Calculated properties

Formula, Symmetry, Case, Method, Result, observed
Sc6Bi2P, #189, -, MACE-MPA-0 (machine-learned potential), volume 22.3 Å³/atom, -
CaBeSe2, #122, -, PET-OMat-S (machine-learned potential), formation energy -1.24 eV/atom, -
8H-silicon carbide, #186, -2.4% biaxial strain in the (11-20) plane, EDIP (force field), "energy relative to the unstrained cell 18.45 meV/atom; mean in-plane stress, positive in tension -11.99 GPa", -
ordered Li2Sn0.5Si0.5S3, #8, -, CAM-B3LYP, theoretical band gap 5.35 eV, -
tin carbide, #115, -, hybrid DFT (HSE06), theoretical band gap 0.00 eV, -
rock-salt LaSb, Fm-3m, -, DFT (r2SCAN), formation energy -1.54 eV/atom, "formation enthalpy = -261.1 kJ/mol (300 K, direct-reaction isoperibol calorimetry)"
BaLa2O4, #227, -, hybrid DFT (HSE06), theoretical smallest direct gap 4.890 eV, -
Ta4W3Ru, C2/m, -, BLYP, density of states within about 0.4 eV of the Fermi level 0.518 states/eV per atom, -